How well do first-principles methods describe K4Ru2H7P4O18 (P21/c)?

### Volume
| source | value | notes |
|---|---|---|
| r²SCAN | 12.4 Å³/atom | calculated |
| r2SCAN+rVV10 | 11.97 Å³/atom | calculated |
| lab | 12.46 Å³/atom | diffraction |